DFT results

- NiTeSe (P3m1): DFT-PBEsol mean atomic volume 19.3 Å^3/atom
- MgFeO2 (R-3m), biaxially strained by +1.6% in the (0001) plane: PET-OMat-S (machine-learned potential) mean atomic volume 10.3 Å^3/atom
- AgNiSiO4 (P212121): PBE+U mean atomic volume 14.2 Å^3/atom
- MnZnC2O6 (R-3): MACE-MPA-0 (machine-learned potential) mean atomic volume 10.4 Å^3/atom
- h-scandium mononitride (P63/mmc): DFT-PBE mean atomic volume 13.6 Å^3/atom [experimental value: ScN (Fm-3m): volume = 10.94 Å³/atom (diffraction)]
- Cd2TeSe (Cm), -1.5% uniaxial strain along [010]: DFT-r2SCAN mean atomic volume 31.9 Å^3/atom
- LiAg (R-3m): DFT-PBE (remark: doubtful) mean atomic volume 16.7 Å^3/atom [experimental value: LiAg (Pm-3m): volume = 15.90 Å³/atom (diffraction)]
- AlB7N8 (Imm2): GFN1-xTB (tight binding) (remark: doubtful: it relaxed to a cell whose proportions differ from the given one's by over 8%) mean atomic volume 10.6 Å^3/atom
- In2GaSb2Bi (Imm2), uniaxial [001] strain of -4.5%: PET-OMat-S (machine-learned potential) mean atomic volume 35.1 Å^3/atom
- LiAg2Ga (Fm-3m): PET-MAD-S 1.6 (machine-learned potential) mean atomic volume 15.7 Å^3/atom
- cubic perovskite SRO, at 6 gigapascals: PET-OMat-S (machine-learned potential) (remark: not the ground state) mean atomic volume 12.1 Å^3/atom [experimental value: SrRuO3 (Pnma) at ambient pressure: volume = 12.08 Å³/atom (diffraction)]
- ordered PbHf0.5Ti0.5O3 (Amm2): LAK mean atomic volume 13.8 Å^3/atom
- InBN2 (P-6m2): optB88-vdW mean atomic volume 12.4 Å^3/atom
- CrIn2O4 (Fd-3m): MACE-MPA-0 (machine-learned potential) (remark: not the ground state) mean atomic volume 13.7 Å^3/atom
- BaZnAsF (P4/nmm): DFT-PBE mean atomic volume 21.9 Å^3/atom
- FeCoPtNi (Pmmm): EAM (force field) mean atomic volume 11.7 Å^3/atom
- hafnium orthosilicate (HfSiO4) (Cmmm): SCAN mean atomic volume 10.0 Å^3/atom [experimental value: HfSiO4 (I41/amd): volume = 10.73 Å³/atom (diffraction)]
- Hf2ZrMoN4 (P4mm), at 6 gigapascals: DFT-PBEsol mean atomic volume 10.9 Å^3/atom
- MoTaS4 (P-6m2): PBE+D3(BJ) mean atomic volume 18.0 Å^3/atom
- ordered GaTe0.25Se0.25S0.5 (P3m1): PBE+D3 mean atomic volume 24.9 Å^3/atom
- Sc2CoSiN4 (P-6m2): DFT-PBEsol mean atomic volume 11.3 Å^3/atom
- Sc3InGa2N6 (C2/m), ordered C2/m structure with 53% unlike-atom pairs: PET-OMAD-S (machine-learned potential) mean atomic volume 10.9 Å^3/atom
- ordered Si1.5Ge0.5C (I-4m2): DFT-PBE mean atomic volume 13.4 Å^3/atom
- Ta6NbC7 (Immm): MACE-MPA-0 (machine-learned potential) mean atomic volume 11.2 Å^3/atom
- AuScSbCl (R3m), at 1.5 gigapascals: PET-OMat-S (machine-learned potential) mean atomic volume 25.8 Å^3/atom
- B2 RuTi: DFT-PBE mean atomic volume 14.6 Å^3/atom [experimental value: volume = 14.42 Å³/atom (diffraction)]
- ordered InP0.5As0.5 (P3m1): DFT-PBE mean atomic volume 28.0 Å^3/atom
- InAlSb2 (P3m1), +1.5% uniaxial strain along [11-20]: DFT-r2SCAN mean atomic volume 32.5 Å^3/atom
- ordered AlP0.5As0.5 (F-43m): PET-MAD-S 1.6 (machine-learned potential) mean atomic volume 21.7 Å^3/atom
- RhCu2Al3 (Fmm2): SevenNet-l3i5 (machine-learned potential) mean atomic volume 14.1 Å^3/atom
- Sc3TaO7 (C2221): DFT-PBEsol mean atomic volume 11.6 Å^3/atom
- ordered Ba0.5Ca0.5ZrO3 (P4/mmm): DFT-PBE mean atomic volume 14.8 Å^3/atom